First-principles data

Within MACE-MPA-0 (machine-learned potential), In2AlBi3 (#156) (in the unit cell of In2AlSb3) is found to have a shear modulus (Hill average) of 8.28 GPa, a Young's modulus (Hill average) of 23.72 GPa, an elastic constant C11 of 73.25 GPa, an elastic constant C12 of 52.47 GPa, an elastic constant C13 of 50.49 GPa and an elastic constant C33 of 79.17 GPa. Within r²SCAN, Ba2HfZrO6 (#123) (remark: doubtful) is found to have a hole mass (harmonic mean over directions) of 1.262 m_e. NiAs-type CrSb was studied in PBEsol (remark: without LO-TO splitting), where its highest zone-center phonon frequency equals 280 cm⁻¹. Within PBE, fluorite-type NiSi2 (+3.6% axial strain in the [001] direction) is found to have a volume of 13.6 Å³ per atom. As measured, unstrained NiSi2 (Fm-3m) has a volume of 13.17 Å³/atom (diffraction). Sn2GeTe3 (P-3m1) (-2% biaxial strain in the (11-20) plane) was studied in PET-MAD-S 1.6 (machine-learned potential), where its volume equals 29.7 Å³ per atom. Within PBEsol, Ru (Fm-3m) is found to have a density of states within about 0.2 eV of the Fermi level of 1.050 states/eV per atom, a mean Fermi velocity of 6.946 10⁵ m/s, a shear modulus (Hill average) of 200.7 GPa, a Young's modulus (Hill average) of 502.8 GPa, an elastic constant C11 of 516.4 GPa and an elastic constant C12 of 250.5 GPa. Experiment gives Ru (P63/mmc) a Young's modulus of 413.7 GPa (annealed). Experiment gives Ru (hcp, P63/mmc) a shear modulus of 173 GPa (298 K, annealed). LaB12Sn (#123) was studied in MACE-MPA-0 (machine-learned potential), where its bulk modulus equals 182 GPa. ordered Ni3Ge0.5Si0.5 (#123) was studied in PBEsol (remark: doubtful), where its density of states within about 0.2 eV of the Fermi level equals 0.462 states/eV per atom. Within BLYP+D3(BJ), antifluorite Mg2Si is found to have a Poisson's ratio (Hill average) of 0.173, a longitudinal speed of sound in a polycrystal of 8.095 km/s, a transverse speed of sound in a polycrystal of 5.089 km/s and an elastic Debye temperature of 611.4 K. As measured, it has a Poisson's ratio of 0.18 and a Debye temperature of 398 K. Within LDA, SrCaSb4O12 (#162) (remark: doubtful: it includes the strain energy of another functional's geometry) is found to have a formation energy of -2.18 eV per atom. rocksalt PbSe (#225) was studied in PBEsol, where its Poisson's ratio (Hill average) equals 0.264, its longitudinal speed of sound in a polycrystal equals 3.352 km/s, its transverse speed of sound in a polycrystal equals 1.899 km/s and its elastic Debye temperature equals 206.1 K. Experiment gives it a Poisson's ratio of 0.29 (rock salt, ultrasonic sound velocity), a longitudinal speed of sound of 3220 m/s (NaCl type), a transverse speed of sound of 1750 m/s (300 K, ultrasonic pulse-echo) and a Debye temperature of 153 K (rock salt, ceramic, calorimetric, low-temperature heat capacity). TaSiCSn (#25) (-0.5% axial strain in the [001] direction) was studied in PBEsol (remark: doubtful), where its mean Fermi velocity equals 3.081 10⁵ m/s.